Calculated properties

Measurements on unstrained ZnS (F-43m) find a static permittivity of 8.9 (300 K, oscillator fit to infrared reflectivity). According to DFT (r2SCAN), zinc-blende ZnS (F-43m) (+2.25% shear strain between [110] and [001]) has a low-frequency dielectric constant of 9.
At the DFT (r2SCAN) level, YFe2SiP (I4mm, #107) shows a density of electronic states g(E) within roughly 0.2 eV on either side of the Fermi level of 0.484 states/eV per atom.
According to DFT-PBEsol, cubic perovskite CsHgF3 (Pm-3m, #221) (-2.4% biaxial strain in the (111) plane) has a theoretical bandgap of 0.5 eV.
According to hybrid DFT (HSE06), WC-type niobium nitride (-2% biaxial strain in the (10-10) plane) has a density of electronic states g(E) within roughly 0.2 eV on either side of the Fermi level of 0.039 states/eV per atom.
According to DFT-PBEsol, Pb5S4Se (I4/mmm, #139) has a volume of 26 Å^3/atom.
According to hybrid DFT (HSE06), ZnCd2Al2Te6 (P1) has a theoretical bandgap of 2.2 eV.
According to DFT-PBEsol, TiGeO4 (I4_1/a, #88) has an average high-frequency dielectric constant of 6.566, a directionally averaged long-wavelength refractive index of 2.562 and a linear birefringence (e-ray index minus o-ray index) of -0.113.
According to hybrid DFT (HSE06), Na3Ag3As2 (R-3m) has a ΔH_f of -0.3 eV per atom.
At the HSEsol level, BaZnBiF (P4/nmm, #129) shows a theoretical bandgap of 0.0 eV.
At the DFT-PBEsol level, Cd3HgTe4 (R3m) (+2.25% uniaxial strain along [1-100]) shows a volume of 34 Å^3/atom.
At the DFT (r2SCAN) level, Pd7In (I4/mmm, #139) (+2% uniaxial strain along [100]) shows a density of electronic states g(E) within roughly 0.2 eV on either side of the Fermi level of 1.162 states/eV per atom, an energy relative to the unstrained structure of 1.100 meV per atom and a uniaxial tensile stress (negative in compression) of 1.192 GPa.
According to DFT (r2SCAN), TaW2Cr (Imm2, #44) has a density of electronic states g(E) within roughly 0.2 eV on either side of the Fermi level of 0.404 states/eV per atom and an average Fermi velocity of 6.698 10⁵ m/s.